First-principles data

Task: estimate the r2SCAN meta-GGA result for K6O [P6_3/m].
Answer: volume 56.6 Å³ per atom

Task: estimate the r2SCAN+rVV10 result for Dy5S7 [C2/m].
Answer: shear modulus 44 GPa and Young's modulus 113 GPa

In experiments on LaCoO3 (Pm-3m), the volume is 11.15 Å³/atom (diffraction).
Task: estimate the HSE06 hybrid DFT result for LaCoO3 [R-3c].
Answer: volume 10.9 Å³ per atom

Q: What does AMSET without the carriers' screening of phonons (r2SCAN's bands fitted to HSE06's, with spin-orbit coupling) give for TlScSe2 [R-3m] (temperature: 300, bands: hse06, carriers: electrons, doping: 19)?
A: The μ_e (AMSET, 300 K) is 15 cm² V⁻¹ s⁻¹, the μ_e (AMSET, 300 K, second-best axis) is 13 cm² V⁻¹ s⁻¹, the POP share of the total electron scattering rate at room temperature (pure crystal) is 96 %, the electron POP scattering rate at room temperature (undoped crystal) is 133.4 per ps, the μ_e (n = 10¹⁹ cm⁻³, 300 K, AMSET) is 14 cm² V⁻¹ s⁻¹ and the electrical conductivity σ calculated with AMSET for 10¹⁹ cm⁻³ electron doping at room temperature is 22 S/cm.

Q: What does DFT (PBEsol) give for YCoNiSi2 [I-4m2] (remark: the magnetic order is undecided)?
A: The maximum atomic magnetic moment μ_max is 0.58 Bohr magnetons, the magnetization is 0.14 T, the magnitude of the spin polarisation P at the Fermi energy is 0.00 % and the energy gain of the FM state over the most stable alternative spin configuration is 1 meV per magnetic atom.

Q: What does r2SCAN meta-GGA give for La4BiTe3 [Pm-3m]?
A: The mass density is 6.82 g cm⁻³, the energy relative to competing phases is -3 meV per atom, the atomization energy per atom is 4.82 eV/atom and the N(E_F) is 0.58 per eV per atom.

Task: estimate the r2SCAN+rVV10 result for the (1-10) facet of LiMoOBr2F3 [P-1].
Answer: specific surface energy 0.11 J/m2

Experiment gives GaAs (zincblende, F-43m) a band gap of 1.43 eV.
Q: What does r2SCAN meta-GGA give for 2H-GaAs?
A: The calculated E_g (direct) is 0.96 eV.

Q: What does r2SCAN+rVV10 give for Li4ZnP2 [Cc]?
A: The volume is 14.1 Å³ per atom.

Q: What does Boltzmann equation in r2SCAN+rVV10 give for Rb3In10Sb7 [Cc] (temperature: 300)?
A: The r2SCAN+vdW average phonon linewidth-to-frequency ratio at room temperature is 7.9 % and the off-diagonal share of the phonon thermal conductivity at room temperature (r2SCAN including dispersion interactions) is 45 %.

Task: estimate the Boltzmann equation in PET-MAD, on a structure that the potential relaxed and DFT didn't result for CsAlTiSiO6 [I4_1/a] (temperature: 300).
Answer: κ_C/(κ_P + κ_C) at room temperature (phonon BTE, ML potential) 73.23 %, Γ_4ph/Γ_total of heat-carrying modes (300 K, BTE, ML potential) 20.4 %, Λ_50 at room temperature (phonon BTE, MLIP) 0.9 nm, lattice contribution to the a-axis thermal conductivity at room temperature (MLFF + BTE) 1.09 W/mK, κ_lat along the b axis at room temperature from the phonon Boltzmann equation with a machine-learned potential 1.09 W/mK and κ_L along c at room temperature (MLIP-BTE) 1.12 W/mK

Q: What does r2SCAN meta-GGA give for KBa4Be2Ti2B6O18ICl2 [P4_2nm]?
A: The B_0 is 54 GPa.

Task: estimate the the bands' velocities (r2SCAN, with PBEsol's spin-orbit correction) result for PdPtBe4 [F222] (spin-orbit: if heavy).
Answer: r2SCAN plasma energy including any spin-orbit correction 4.37 eV

Q: What does DFT-LDA give for YNiGa2 [Cmcm]?
A: The mass density is 7.38 g cm⁻³, the energy relative to competing phases is -18 meV per atom and the N(E_F) is 0.41 per eV per atom.

When LiAlGe (F-43m) is measured, the volume is 17.81 Å³/atom (293 K, diffraction).
Task: estimate the r2SCAN meta-GGA result for half-Heusler LiAlGe.
Answer: volume 17.7 Å³ per atom

Task: estimate the Meep, on r2SCAN+U with the gap of G₀W₀@r2SCAN result for Cu2CdO4 [I4_1/a] (gap: G0W0, wavelength: 365, period: 100, width: 30, height: 150).
Answer: TM transmittance of the wire-grid polarizer at 365 nm 63 %

Task: estimate the r2SCAN+U, an upper bound result for Bi8Fe5Cr3O24 [P1].
Answer: ferroelectric double-well depth 10.9 meV per atom and polarization switching barrier 32.3 meV per atom

Measurements on Si (Fd-3m) find a volume of 20.02 Å³/atom (298 K, diffraction).
Q: What does r2SCAN, at 300 K with vibrations give for 9R-Si?
A: The mean atomic volume at room temperature (r²SCAN, lattice vibrations included) is 20.27 Å³ per atom.

Task: estimate the r2SCAN meta-GGA result for the (01-18) facet of NaMgScSe3 [R3m].
Answer: specific surface energy 0.50 J/m2

Task: estimate the r2SCAN meta-GGA result for Pd2InSn [Fm-3m].
Answer: B_0 125 GPa

Task: estimate the r2SCAN with the gap of HSE06, with independent particles result for ordered Mg0.5Cd0.5S [R3m].
Answer: max. principal optical refractive index extrapolated to zero photon energy 2.13 and single-oscillator energy E_0 7.1 eV

Task: estimate the DFT-LDA result for MgCoB4 [Cmmm].
Answer: E_form -0.27 eV/atom

Task: estimate the r2SCANh result for SrPbCu4O4 [P21/c].
Answer: calculated energy gap 2.19 eV

In the lab, VF3 (R-3c) shows a density of 3.36 g/cm³ (292 K, pycnometer) and a cohesive energy of 5.09 eV per atom (heats of formation).
Task: estimate the r2SCAN meta-GGA result for VF3 [Cmcm].
Answer: mass density 3.04 g cm⁻³, energy relative to competing phases 5 meV per atom and atomization energy per atom 5.11 eV/atom